Simulation summary

At the DD-r2SCANH level, B substituting for Zn in Rb2ZnPo2 [Ibam] (1 in 6) shows a computed widest gap near the Fermi level of 1.548 eV, a computed gap between filled and empty levels of 0.672 eV, a net spin moment of the cell of 1 μB and a largest spin moment on one atom of 0.225 μB.
According to HISS, SrCuCrS3 [P21/m] has a computed widest gap near the Fermi level of 1.753 eV, a computed gap between filled and empty levels of 1.753 eV and a largest spin moment on one atom of 3.013 μB.
According to HSE06+D3(BJ), a neutral vacancy on the O sublattice (V_O) in NbOCl2Br [C2] (30-atom simulation cell) has a computed widest gap near the Fermi level of 1.678 eV, a computed gap between filled and empty levels of 0.470 eV, a net spin moment of the cell of 2 μB and a largest spin moment on one atom of 0.428 μB.
According to DFT-PBEsol, a neutral vacancy on the Ge sublattice (V_Ge) (6-fold site) in SnGe3Si2N8 [C2/m] (28-atom simulation cell) (remark: doubtful: the moment doesn't fit the electron count, so bands are partly filled on this k-mesh) has a computed widest gap near the Fermi level of 0.808 eV and a computed gap between filled and empty levels of 0.000 eV.
According to HSE06+D3(BJ), Pb on the Al site (Pb_Al) (next to 1 In and 3 Se) in AlGa2InSe4 [P3m1] (1/6 substitution) has a computed widest gap near the Fermi level of 0.370 eV, a computed gap between filled and empty levels of 0.243 eV, a net spin moment of the cell of 1 μB and a largest spin moment on one atom of 0.125 μB.
According to HSE06+D3(BJ), Se on the S site (Se_S) in 2H-molybdenum disulfide (1/16 substitution) has a computed widest gap near the Fermi level of 1.400 eV and a computed gap between filled and empty levels of 1.400 eV.
According to RS-DDH, a neutral S vacancy (3-fold site) in CaSn2S4 [Ama2] (28-atom cell) has a computed widest gap near the Fermi level of 1.946 eV and a computed gap between filled and empty levels of 1.946 eV.
At the HSE06+D3(BJ) level, Pt on the Sn site (Pt_Sn) in SnZrS2Se2 [C2/m] (1/6 substitution) shows a computed widest gap near the Fermi level of 0.567 eV and a computed gap between filled and empty levels of 0.567 eV.
According to DFT-PBEsol, Mg14Ge5O24 [Pbam] has a computed widest gap near the Fermi level of 3.581 eV and a computed gap between filled and empty levels of 3.581 eV.
At the DD-RSH-CAM level, Rb3RhF6 [P-1] shows a computed widest gap near the Fermi level of 9.701 eV and a computed gap between filled and empty levels of 9.701 eV.
According to hybrid DFT (HSE06), a neutral vacancy on the N sublattice (V_N) in Ga3InN4 [I-42m] (32-atom simulation cell) has a computed widest gap near the Fermi level of 2.223 eV and a computed gap between filled and empty levels of 0.000 eV. Experimentally, In0.25Ga0.75N (alloy, wurtzite, P63mc) has a band gap of 2.71 eV (film, spectroscopic ellipsometry).
According to hybrid DFT (HSE06), ScIn7N8 [C2/m] has a computed widest gap near the Fermi level of 1.315 eV and a computed gap between filled and empty levels of 1.315 eV.
At the hybrid DFT (HSE06) level, Sn3Ge5Se5Te3 [Cm] shows a computed widest gap near the Fermi level of 0.965 eV and a computed gap between filled and empty levels of 0.965 eV.
At the r2SCAN+D3(BJ) level, a neutral F interstitial (F_i) in IrRuSrO6 [P312] (27-atom simulation cell) (remark: doubtful) shows a computed widest gap near the Fermi level of 0.208 eV and a computed gap between filled and empty levels of 0.000 eV.
According to hybrid DFT (HSE06), a neutral Cu interstitial (Cu_i) in Mn2GeI6 [P-31m] (27-atom simulation cell) (remark: not the ground state) has a computed widest gap near the Fermi level of 1.503 eV, a computed gap between filled and empty levels of 0.813 eV, a net spin moment of the cell of 29 μB and a largest spin moment on one atom of 4.678 μB.
At the SG4 level, Si on the C site (Si_C) in Ag3NaK2C6N6 [P-31m] (1/12 substitution) shows a computed widest gap near the Fermi level of 2.216 eV and a computed gap between filled and empty levels of 2.216 eV.